Simulation summary

compound; symmetry; case; functional; volume [A^3/atom]; expt.
Ti2Si5; P-4m2; -; r²SCAN; 15.0; -
Ba2ZnZrS5; Cmcm; -; r²SCAN; 25.2; -
Sc2Ge5; Pmmn; -; r²SCAN; 18.4; -
NiFe2Cl6; P2_1; -; r²SCAN+U+rVV10; 21.0; -
CaTi2Te5; P4/mmm; -; r²SCAN; 29.1; -
Rb2Li5TlCo6W4O22; P3; -; r²SCAN+U; 15.2; -
ScCrCAs; P63mc; -; r²SCAN; 13.8; -
CrRuO5; P4/n; -; HSE06+D3; 11.2; -
CaBi2TeSe3; Pnma; -; r²SCAN; 30.3; -
MgPNS2; R-3; -; r²SCAN+rVV10; 23.0; -
TlFeO2; P2_1; -; r²SCAN+U; 18.1; -
Co2PdS4; R3m; -; GGA-PBEsol; 14.9; -
Zn3WO6; C2/c; -; r²SCAN; 11.4; -
WN2; P6_3/mmc; non-spin-polarized; r²SCAN; 9.5; WN2 (R-3m): volume = 13.18 Å³/atom (diffraction)
In3SbS4; P2_1/m; -; r²SCAN; 26.2; -
SrB4O7; C2; -; HSE; 8.4; SrB4O7 (Pmn21): volume = 8.37 Å³/atom (diffraction)
Mg5P2Te2; R-3m; -; r²SCAN+rVV10; 22.2; -
LaV3Sb4; Cm; -; r²SCAN; 22.2; -
Ru5B2; P6_3/mmc; -; r²SCAN; 11.7; -
MnVSiO4; Pnma; -; r²SCAN+U; 11.3; -
As2Te3; Cmc2_1; -; r²SCAN+D4; 35.5; As2Te3 (C2/m): volume = 28.35 Å³/atom (300 K, diffraction)
KSrRhNbO6; Fdd2; -; r²SCAN; 12.4; -
ScPtGe2As5; P2_1/m; -; r²SCAN+rVV10; 22.4; -
Au2(O2)F6; C2/m; -; r²SCAN+rVV10; 14.6; -
Ga2B; P-1; -; r²SCAN; 15.9; -
HfIrSiTe6; P2/m; -; r²SCAN+rVV10; 30.2; -
RuPoBr6; Cm; -; r²SCAN+rVV10; 31.6; -
BiNbO3; F-43m; -; r²SCAN+rVV10; 15.1; -
K2Zn7Po4; P-1; no spin; r²SCAN; 29.5; -
Mn2PdGa; I4/mmm; -; r²SCAN; 14.2; -
Y2Rh3AuHg2; Cmmm; -; r²SCAN+rVV10; 18.1; -
LiCd2InTe4; I-42m; -; HSE; 34.2; -